Simulation summary

Task: estimate the DFT (r2SCAN) result for NaLiTaVO6 in No. 146 (remark: doubtful: it includes the strain energy of another functional's geometry).
Answer: energy of formation -2.6 eV/atom

Task: estimate the DFT (PBE) result for spinel cadmium aluminate (remark: doubtful: it includes the strain energy of another functional's geometry).
Answer: energy of formation -2.5 eV/atom
When CdAl2O4 (Fd-3m) is measured, the formation enthalpy is -1917 kJ/mol (298 K, Kubaschewski's thermochemical tables).